Simulation summary

trigonal intermetallic In4Pb (P-3m1, no. 164) / HSE06 (remark: doubtful: it includes the strain energy of another functional's geometry) / E_form: 0.01 eV/atom [expt.: In0.8Pb0.2 (alloy, I4/mmm): formation enthalpy = 0.7949 kJ/mol (315 K, liquid tin solution calorimetry)]
tetragonal Sr2ZrPt3Sb4 (strontium zirconium platinum antimonide) (P-4m2, no. 115), -1.2% isotropic strain within the (001) plane / r2SCAN / lattice strain perpendicular to the (001) planes: 1.418 %
Cd5Zn2Se7 (R3m) / AM05 (remark: doubtful: it includes the strain energy of another functional's geometry) / E_form: -0.56 eV/atom
cubic Rb2LiInH6 (rubidium lithium indium hydride) (Fm-3m, no. 225) / r2SCAN (remark: without LO-TO splitting) / highest optical phonon frequency at Γ: 1360 cm-1
cubic intermetallic EuMg2La (Fm-3m, no. 225) / PET-OMat-S (machine-learned potential) / E_form: -0.10 eV/atom
monoclinic S4 Se2 Sn2 W1 (C2/m, no. 12) / vdW-DF / near-Fermi-level density of states (DOS, window half-width ≈ 0.2 eV): 0.478 states/eV per atom
ZrTiN2 (Cm) / r²SCAN+D3(BJ)-ATM / near-Fermi-level density of states (DOS, window half-width ≈ 0.4 eV): 0.388 states/eV per atom / total energy with respect to the C2-ordered phase: -7.655 meV/atom
cubic Ni2CoGe (nickel cobalt germanide) (F-43m, no. 216) / r2SCAN / volume per atom: 11.0 Å³/atom